DFT results

Calculations on γ′-Fe₃NiN with PBEsol yield a room-temperature resistivity of 100.0 μΩ-cm. Measurements on Fe3NiN (Pm-3m) find a resistivity of 101 μΩ cm (film, 50 nm, 300 K, van der Pauw).
With PBEsol, we obtain for CsCl-type GdCd (Pm-3m) a room-temperature resistivity of 33.0 μΩ-cm.